Simulation summary

TaWCo6 (P-6m2) by PBEsol (remark: without LO-TO splitting) -> ω_max(Γ) 313 cm⁻¹
cinnabar-type HgSe by LDA (remark: without LO-TO splitting) -> ω_max(Γ) 198 cm⁻¹; vs observed: HgSe (F-43m): highest zone-centre phonon = 133 cm⁻¹ (90 K, Raman scattering)
cubic ZnIn2S4 (Fd-3m) by HSE06@PBE -> theoretical band gap Eg 2.35 eV; vs observed: band gap = 2.4 eV (spinel, 80 K, photoluminescence and resonant Raman)
NaTlZn2F6 (Pmm2), at 2.5 GPa by SCAN (remark: doubtful) -> harmonic average of the effective mass of holes over crystal directions 1.504 m_e
LiGaMo2O8 (P-1), ε_biax = -2.4% in the (010) plane by r2SCAN+SOC -> conduction-band effective mass 4.82 m_e
HfZr2Ta3N6 (Pmm2) by PBE -> longest center-to-vertex distance in the Ta coordination polyhedron 2.285 angstrom
EuMnSiO4 (P212121) by PBE+U -> magnetic moment 0.00 μB per atom
4H-SiC, ε_biax = +2.25% in the (0001) plane by PBE -> direction-averaged optical dielectric constant 7.140; vs observed: unstrained SiC (4-layer polytype, P63mc): electronic permittivity = 6.56 (in the basal plane, long-wavelength limit of Cauchy fit to measured indices)